MgBeGe₂As₄ (I4̄, No. 82) by r2SCAN+rVV10 → volume per atom 22.0 Å^3/atom
TaMn₂Pd₉ (I4/mmm, No. 139) by r2SCAN meta-GGA → volume per atom 15.1 Å^3/atom
ScHfN₂ (P4/mmm, No. 123) by r2SCAN meta-GGA → volume per atom 11.4 Å^3/atom
Tc5Si3 (I4/mcm) by r2SCAN meta-GGA → volume per atom 13.3 Å^3/atom
InGeS (R3̄m, No. 166) by r2SCAN+rVV10 → volume per atom 25.3 Å^3/atom
ScHf₂Sn (Cmcm, No. 63) by r2SCAN meta-GGA → volume per atom 21.8 Å^3/atom
Tc₂Ge (Pnma, No. 62) by r2SCAN meta-GGA → volume per atom 14.3 Å^3/atom
Ti₇Ni₆ (R3̄m, No. 166) by r2SCAN meta-GGA → volume per atom 13.5 Å^3/atom
Si₂Se (P2₁2₁2, No. 18) by HSE06+D3 → volume per atom 20.6 Å^3/atom
Ni5Al2Ge (Cmmm) by r2SCAN meta-GGA → volume per atom 11.4 Å^3/atom
S12A7 (P1, No. 1) by r2SCAN0 → volume per atom 15.7 Å^3/atom
1T-titanium(IV) selenide by r2SCAN+rVV10 → volume per atom 22.1 Å^3/atom; vs experimental value: volume 21.60 Å³/atom (diffraction)
CuCd3 (P42/mnm) by r2SCAN meta-GGA → volume per atom 20.1 Å^3/atom
sulphotsumoite (Bi₃Te₂S) by vdW-DF-cx → volume per atom 31.4 Å^3/atom
beta-Ti₃Au (Pm3̄n, No. 223) by r2SCAN+rVV10 → volume per atom 16.3 Å^3/atom; vs experimental value: volume 16.54 Å³/atom (diffraction)
lead oxymolybdate (C2/m, No. 12) by HSE06 hybrid DFT → volume per atom 18.1 Å^3/atom; vs experimental value: volume 16.98 Å³/atom (diffraction)